- rhombohedral AlGaN2 (space group R3m, #160): PBEsol lowest optical phonon frequency at Γ (imaginary shown as negative) 112.9 cm⁻¹, orientationally averaged electronic relative permittivity ε_r,∞ 5.225, static refractive index n(0) averaged over directions 2.286, linear birefringence (e-ray index minus o-ray index) -0.008 [lab value: Al0.5Ga0.5N (alloy, P63mc): electronic permittivity = 4.4 (film, in the basal plane, infrared ellipsometry)]
- trigonal PtSTe3Ti (space group P3m1, #156), in the unit cell of PtPdTe3S: HSE06+D3(BJ) N(E) within ~0.2 eV of E_F 0.389 states/eV per atom, spin polarisation of the electronic states near the Fermi level 74.60 %, maximum atom-resolved spin moment 0.355 μB
- LiRuGa2 (space group Fm-3m): r²SCAN N(E) within ~0.2 eV of E_F 0.401 states/eV per atom, average Fermi velocity 7.355 10⁵ m/s, ħω_p (directional average) 6.732 eV, ρ_0λ averaged over transport directions 8.714 10⁻¹⁶ Ω m²
- cubic In4Mn (space group Im-3m, #229): HSE06 N(E) within ~0.4 eV of E_F 0.429 states/eV per atom, Γ-point frequency of the computational cell's topmost phonon branch 239.2 cm⁻¹, maximum atom-resolved spin moment 4.009 μB
- tetragonal HfSe8Sn2Zr (space group I-4m2, #119), in the unit cell of HfZrSn2S8: r²SCAN average nearest-neighbor distance ⟨d_NN⟩ 2.438 Å, ⟨d⟩ from the Se site to its 4 NNs 2.608 Å
- SrSnP (space group P4/nmm): HSE06 N(E) within ~0.2 eV of E_F 0.228 states/eV per atom
- monoclinic AlGaIn2Te4 (space group C2, #5): PBEsol lowest optical phonon frequency at Γ (imaginary shown as negative) 29.04 cm⁻¹
- cubic InNb6Sn (space group Pm-3, #200), [001] axis strained by +2%, remaining dimensions unchanged: r²SCAN N(E) within ~0.2 eV of E_F 1.389 states/eV per atom, energy difference ΔE with respect to the unstrained lattice 4.075 meV atom⁻¹, axial stress under uniaxial loading (tensile positive) 3.797 GPa
- monoclinic Al2MgSSe3 (space group Cm, #8): r2SCAN+D3(BJ)-ATM static dielectric constant ε_0 7.4
- CdHg6Se7 (space group R3m): PBEsol formation energy per atom -0.26 eV/atom
- cubic Fe2Gd (space group F-43m, #216): HSE06 calculated bandgap 0.00 eV
- LiAgMoO4 (space group I-4): SevenNet-0 (machine-learned potential) (remark: without LO-TO splitting) highest Γ-point phonon frequency 819 cm⁻¹
- orthorhombic Al3AsInP3 (space group Pmm2, #25), at p = 4.5 GPa: HSE06 calculated direct gap E_g,dir 2.225 eV
- orthorhombic AgNa2ORbS (space group Pmn21, #31): PBEsol volume 23.8 Å^3/atom
- trigonal Ge2In2S5 (space group P-3m1, #164): HSE06 calculated bandgap 0.00 eV
- Hf4RhZn (space group P4/mmm), +2% biaxial strain in the (001) plane: optB88-vdW N(E) within ~0.2 eV of E_F 0.614 states/eV per atom
- Ca2SCl2 (space group P-3m1): PET-OMat-S+D3(BJ) (machine-learned potential) (remark: without LO-TO splitting) highest Γ-point phonon frequency 291 cm⁻¹
- orthorhombic InLiS2 (space group Pmn21, #31): r²SCAN volume 23.0 Å^3/atom [lab value: InLiS2 (Pna21): volume = 22.43 Å³/atom (diffraction)]
- tetragonal Al8Ir2RhTi (space group P4/mmm, #123): HSE06 calculated bandgap 0.00 eV
- monoclinic S5Sb4 (space group P21, #4): rVV10 (remark: doubtful) conduction-band effective mass 0.72 mₑ
- Rh2Cu3 (space group R-3m), +1% biaxial strain in the (0001) plane: PBEsol (remark: without LO-TO splitting) highest Γ-point phonon frequency 259 cm⁻¹
- tetragonal Al2Ga3N2P3 (space group I-4m2, #119): HSEsol calculated bandgap 0.72 eV
- cubic AlNbO4 (space group F-43m, #216), at p = 8 GPa: r2SCAN+D3(BJ)-ATM static dielectric constant ε_0 3.8 [lab value: AlNbO4 (C2/m) at ambient pressure: static permittivity = 12 (ceramic, at microwave frequency)]
- monoclinic BeCdS2SeZn (space group P21, #4): SG4 (remark: doubtful: it includes the strain energy of another functional's geometry) Be2CdS2Se–Zn2CdS2Se mixing energy (Cmc21 endmembers as reference) 2.683 meV atom⁻¹
- monoclinic AgPt2Si (space group C2/m, #12), in the unit cell of RhPt2Si: PBEsol average nearest-neighbor distance ⟨d_NN⟩ 2.393 Å, ⟨d⟩ from the Ag site to its 2 NNs 2.524 Å
- trigonal AlAs2B3P2 (space group P3m1, #156), -1% (0001) biaxial strain: PBEsol lowest optical phonon frequency at Γ (imaginary shown as negative) 59.80 cm⁻¹
- tetragonal Cu2S2Sr (space group I4/mmm, #139): optPBE-vdW (remark: doubtful) harmonic average of the effective mass of holes over crystal directions 1.439 mₑ
- trigonal GaGeInTe3 (space group P3m1, #156): r²SCAN N(E) within ~0.2 eV of E_F 0.337 states/eV per atom, ħω_p (directional average) 3.476 eV, free-carrier plasma energy in the ab plane 3.375 eV, ω_p ∥ c 3.670 eV, ρ_0λ averaged over transport directions 29.65 10⁻¹⁶ Ω m², product of resistivity and electron mean free path in the ab plane 30.84 10⁻¹⁶ Ω m²
- Si2CN4 (space group Aea2): HSE06+BSE electron–hole binding energy of the lowest direct excitonic state 1.831 eV, index of refraction n at a wavelength of 589 nm accounting for electron-hole attraction 1.901
- tetragonal Ag2AuZn (space group I4/mmm, #139): rev-vdW-DF2 N(E) within ~0.2 eV of E_F 0.274 states/eV per atom, average Fermi velocity 12.84 10⁵ m/s
- rhombohedral Cs4Sb2Zn (space group R-3m, #166), in the unit cell of Fr4ZnSb2: HSE06 calculated direct gap E_g,dir 1.483 eV
- cubic KLi2P (space group Fm-3m, #225): PET-OMat-S+D3(BJ) (machine-learned potential) lowest optical phonon frequency at Γ (imaginary shown as negative) 187.5 cm⁻¹